Compound, Space group, System, Method, Remark, Result, lab value
hexagonal SrNiO3, P63/mmc, at 9 GPa, HSE06, -, theoretical band gap 3.0 eV, -
magnesium iron chloride (MgFeCl₆), "R3̄, no. 148", magnetic moments reversed on every other (0001) plane, PBEsol, -, net moment 0.0 μB/atom, -
AgGaSTe, "P3m1, no. 156", -, r2SCAN+rVV10, doubtful: it includes the strain energy of another functional's geometry, energy of formation 0.0 eV/atom, -
silver molybdenum oxide (Ag₂Mo₂O₇), "P1̄, no. 2", -, HSE06, doubtful: the cell may not be fully relaxed, shear modulus (Hill average) 10.81 GPa; Young's modulus (Hill average) 29.01 GPa, -
vanadium oxide (V₂O₅), "P1̄, no. 2", -, G0W0+BSE, -, binding energy of the lowest direct exciton 1.203 eV; energy of the lowest bright exciton 3.429 eV; refractive index at 589 nm with excitons 2.309, V2O5 (Pmmn): refractive index 2.42
molybdenum selenide (MoSe₂), "C2/m, no. 12", (100) in-plane biaxial strain of +0.75%, r2SCAN+rVV10, -, volume 21 Å³/atom, -
C₁₂H₁₂Br₂Cl₂CuN₂, "P1̄, no. 2", -, BEEF-vdW, -, net moment 0.0 μB/atom, -
Zr2Te, Cmcm, -, rev-vdW-DF2, -, density of states within about 0.2 eV of the Fermi level 0.724 states/eV per atom, -
HfGe₃O₈, "P1̄, no. 2", "P1̄ ordering, 41% unlike pairs", PBEsol0, doubtful: it includes the strain energy of another functional's geometry, energy relative to the P2 order -0.761 meV/atom, -
C₂₄H₁₅F₆O₈PS₈, "P1̄, no. 2", -, rVV10, -, volume 11 Å³/atom, -
V2Al, Cmcm, -, PET-MAD-S 1.6 (machine-learned potential), -, volume 14 Å³/atom, -
magnesium cadmium iodide (Mg₂CdI₆), "C2/m, no. 12", -, TASK, -, theoretical smallest direct gap 3.942 eV, -
PdP2, Pa-3, -, optB88-vdW, -, bulk modulus 134 GPa, -
Ti₃Mo₂C₂N₃, "R3m, no. 160", under an applied pressure of 8 GPa, LDA, -, density of states within about 0.2 eV of the Fermi level 0.425 states/eV per atom, -
monoclinic NbTe2, C2/m, -1% biaxial strain in the (100) plane, PBEsol, -, theoretical band gap 0.0 eV, "unstrained NbTe2 (C2/m): band gap 0 eV (a metal, no gap)"
cubic LaGaO₃, -, -, DD-RSH-CAM, -, theoretical band gap 5.6 eV, "LaGaO3 (orthorhombic perovskite, Pnma): band gap 4.4 eV"